Within r2SCAN0, the V<sub>O</sub><sup>0</sup> defect in KTaO<sub>3</sub> (space group Pm-3m) (40-atom cell) (remark: doubtful: the moment doesn't fit the electron count, so bands are partly filled on this k-mesh) is found to have a theoretical maximum bandgap in the neighbourhood of the Fermi energy of 3.268 eV, a theoretical energy gap between occupied and unoccupied states of 0.000 eV, a total magnetization of the cell of 1 μB and a largest on-site spin moment of 0.067 μB. Measurements on undoped KTaO3 (Pm-3m) find a band gap of 3.5 eV (powder, diffuse reflectance).